| Crystal | Symmetry | Case | Method | Remark | Result | measured |
|---|---|---|---|---|---|---|
| In | No. 139 | - | PBE | - | DOS near E_F (about ±0.2 eV) 0.464 states/eV per atom; Fermi velocity averaged over the Fermi surface 14.35 10⁵ m/s | - |
| HgBe3S2Te2 | P3m1 | - | PET-OMat-S (machine-learned potential) | - | mean atomic volume 21.5 Å^3/atom | - |
| Ag3Sb | No. 25 | +1.5% (001) biaxial strain | PET-OMAD-S (machine-learned potential) | - | strain energy 1.945 meV atom⁻¹; direction-averaged in-plane stress σ_ip (positive for tension) 1.073 GPa | - |
| GaSb | F-43m | on the lattice of InSb | PBEsol | - | bulk modulus B_0 17 GPa | unstrained GaSb (zincblende, F-43m): bulk modulus 56.3 GPa |
| ordered GaP0.5As0.5 | No. 115 | - | GFN1-xTB (tight binding) | - | lowest optical phonon frequency at Γ (imaginary shown as negative) 59.41 cm⁻¹ | - |
| orthorhombic tridymite (SiO2) | No. 20 | +1.5% uniaxial strain parallel to [010] | HSE06+D3(BJ)-ATM | - | theoretical min. direct gap 7.345 eV | unstrained SiO2 (P42/mnm): optical gap 8.75 eV (single crystal, 290 K, optical absorption threshold) |
| Hf2TiGeO8 | No. 3 | +1.5% uniaxial strain parallel to [001] | PBEsol | doubtful | m_e* 1.14 m_e | - |
| ordered In0.5Ga0.5Te | No. 186 | - | PBE+D3(BJ) | - | E_form -0.28 eV per atom | - |
| Zn3InGaO6 | No. 160 | ε_biax = +3.6% in the (0001) plane, all other strains zero | PBEsol | - | mean nearest-neighbour distance 2.010 Å; d_min(In–first shell) 2.239 Å; maximum first-shell bond length around indium 2.244 Å | - |
| Mg2BiCl | No. 160 | - | PBE+D3(BJ) | - | theoretical min. direct gap 0.240 eV | - |
| LaNbSi2 | Pmn21 | - | PET-MAD-S 1.6 (machine-learned potential) | without LO-TO splitting | highest-frequency Γ mode without LO–TO splitting 342 cm⁻¹ | - |
| Mg3ZnSn2O8 | R-3m | +0.8% uniaxial strain along [0001] | rigid-ion Morse (force field) | - | mean atomic volume 11.6 Å^3/atom | - |
| MnBr2 | No. 164 | - | rev-vdW-DF2 | not the ground state | density 4.505 g cm⁻³; mean nearest-neighbour distance 2.683 Å; a 3.835 Å; length of lattice vector c 6.216 Å; average distance from the Mn site to its 6 nearest neighbors 2.683 Å | density 4.38 g/cm³ (given as specific gravity), a = 3.869 Å (CdI2 type) |
| Mg3MnZn2O6 | No. 156 | P3m1 configuration, 0% heteroatomic pairs | PBEsol | - | mean atomic volume 12.1 Å^3/atom | - |
| Hf3Nb2C5 | No. 166 | - | MACE-MPA-0 (machine-learned potential) | - | E_form -0.85 eV per atom | - |
| LiYF2I2 | No. 160 | - | SevenNet-l3i5+D3(BJ) (machine-learned potential) | - | mean atomic volume 24.2 Å^3/atom | - |
| C3Si | No. 115 | ε_biax = +2% in the (001) plane, all other strains zero | GW (G0W0@PBE) | - | theoretical min. direct gap 2.683 eV | - |
| rhombohedral MoS2 | - | external pressure of 6 GPa | HSE06@PBE | - | theoretical band gap E_g 0.87 eV | - |
| orthorhombic GeS | No. 62 | +1% uniaxial strain parallel to [001] | rev-vdW-DF2 | - | theoretical min. direct gap 1.193 eV | unstrained GeS (Pnma): smallest direct gap 1.6 eV (single crystal, room-temperature absorption) |
| CuGaO2 | No. 166 | constrained to the CuInO2 lattice | PET-MAD-S 1.6 (machine-learned potential) | - | second-order elastic constant C11 56.13 GPa; second-order elastic constant C12 52.49 GPa; second-order elastic constant C13 25.20 GPa; second-order elastic constant C33 266.0 GPa; second-order elastic constant C44 37.53 GPa | - |
| InGaAlN3 | No. 36 | - | PBEsol | doubtful | harmonic mean of the directional hole effective masses 0.513 m_e | - |
| ZnP2O6 | Cc | -0.5% uniaxial strain along [010] | PET-OMat-S (machine-learned potential) | - | strain energy 0.072 meV atom⁻¹; σ (uniaxial, tension positive) -0.309 GPa | - |
| spinel Si3N4 | - | - | r²SCAN | doubtful: it includes the strain energy of another functional's geometry | E − E(P31c) 162.8 meV atom⁻¹ | - |
| LaZn2Si2 | Imm2 | on the lattice of SrZn2Si2 | PBEsol | - | DOS near E_F (about ±0.2 eV) 0.373 states/eV per atom | - |
| NbW2MoSe8 | No. 44 | +0.75% (010) biaxial strain | PBE+D3(BJ) | - | strain energy 1.374 meV atom⁻¹; direction-averaged in-plane stress σ_ip (positive for tension) 1.585 GPa | - |
| GdGa3O6 | No. 8 | +3.6% (001) biaxial strain | PBE | - | a 13.37 Å; cell length b 3.385 Å; length of lattice vector c 6.021 Å; density 5.780 g cm⁻³; mean nearest-neighbour distance 1.937 Å; d_min(O–first shell) 1.829 Å | - |
| LuAl3O6 | No. 146 | +0.75% (11-20) biaxial strain | PBE+D3 | - | theoretical band gap E_g 4.75 eV | - |
| CdHF | No. 216 | - | GW (G0W0@PBE) | - | theoretical band gap E_g 3.35 eV | - |
| Co6PtNi | P-6m2 | +1.6% uniaxial strain along [0001] | PBEsol | - | mean strain normal to the load axis -0.362 % | - |
| Li2ZnTiH8 | No. 2 | - | PBE | - | harmonic mean of the directional hole effective masses 1.294 m_e | - |
| ordered Hf0.5Zr0.5Se0.75S1.25 | - | two-dimensional crystal, biaxial in-plane strain ε = +3% | HSE06 | - | electron affinity χ 4.89 eV | - |
| ordered Hf0.5Zr0.25Ti0.25S0.5Se1.5 | No. 8 | +0.75% (100) biaxial strain | LDA | - | DOS near E_F (about ±0.4 eV) 0.197 states/eV per atom | - |